Calculations on hexagonal PtAg₅ [P6̄m2, #187] with EAM (force field) yield an atomic volume of 16.5 Å³ per atom. Calculations on orthorhombic Rb₃CuI₂ [Immm, #71] ((001) biaxial strain, ε = +1.5%) with r²SCAN yield an atomic volume of 49.7 Å³ per atom. Calculations on CaAgGe [P63/mmc] with r²SCAN+SOC yield an atomic volume of 21.8 Å³ per atom. With r²SCAN+D3(BJ), we obtain for tetragonal SrAcGaO₄ [I4mm, #107] an atomic volume of 13.7 Å³ per atom. Calculations on orthorhombic Sn₃HgS₄ [Cmmm, #65] with PET-OMat-S (machine-learned potential) yield an atomic volume of 24.1 Å³ per atom. With PET-OMAD-S (machine-learned potential), we obtain for PdAu [P-3m1] an atomic volume of 15.8 Å³ per atom. With HSE, we obtain for cubic HfPdZn₂ [F4̄3m, #216] an atomic volume of 16.1 Å³ per atom. With LDA, we obtain for tetragonal CaWO₄ [I4₁/a, #88] ((001) biaxial strain, ε = +0.75%) an atomic volume of 12.4 Å³ per atom. Experiment gives unstrained CaWO4 (I41/a) a volume of 13.03 Å³/atom (diffraction). Calculations on HfLi3CuZn [R3m] with HSE yield an atomic volume of 14.8 Å³ per atom. With GGA-PBEsol, we obtain for tetragonal CsLiHgS₂ [I4̄m2, #119] an atomic volume of 24.9 Å³ per atom. Calculations on monoclinic CsAuF₅ [C2/m, #12] with HISS yield an atomic volume of 19.4 Å³ per atom. Calculations on orthorhombic Hf₂TiRh₃Ni₂B [Amm2, #38] with vdW-DF2 yield an atomic volume of 14.8 Å³ per atom. Calculations on tetragonal ordered Mg₀.₅Cd₀.₅Sc₄Zr [I4/mmm, #139] ((110) biaxial strain, ε = +1.6%) with PET-OMat-S (machine-learned potential) yield an atomic volume of 24.1 Å³ per atom. Calculations on monoclinic Au₂Ag₅ [C2/m, #12] with r²SCAN+rVV10 yield an atomic volume of 17.0 Å³ per atom. Calculations on RbIBr2 [P63/mmc] with r²SCAN yield an atomic volume of 54.8 Å³ per atom. With PET-MAD-S 1.6 (machine-learned potential), we obtain for rhombohedral In₅Ga₂P₃As₄ [R3m, #160] an atomic volume of 25.7 Å³ per atom.